## Cs2LiInCl6 (space group R-3m)
r²SCAN+rVV10 results
magnetic moment per atom: 0.00 μB per atom

## BeAlAsTe (space group Pmn2₁, orthorhombic)
r²SCAN+rVV10 results
average volume per atom: 22.6 Å3/atom

## scheelite-type KTcO₄, no spin
r2SCAN results
average volume per atom: 16.8 Å3/atom
measured: KTcO4 (I41/a): volume = 16.99 Å³/atom (diffraction)

## NaBaBiF₆ (space group P3, trigonal)
HSE06 results
formation energy from the elements: -3.07 eV atom⁻¹

## Ca₃Os₂Ga₂Si₄ (space group Immm, orthorhombic)
r2SCAN results
rigidity modulus: 58 GPa
E-modulus: 145 GPa

## CrO (space group P4₂/mmc, tetragonal)
HSE06 results
maximum magnetic moment on an individual atom: 2.89 μB
saturation magnetic polarisation Js: 0.00 T

## Hg6Si2O7 (space group C2/m)
HSE06 results
calculated direct band gap: 2.76 eV

## LaMn2P2 (space group I4/mmm)
r2SCAN results
average volume per atom: 18.5 Å3/atom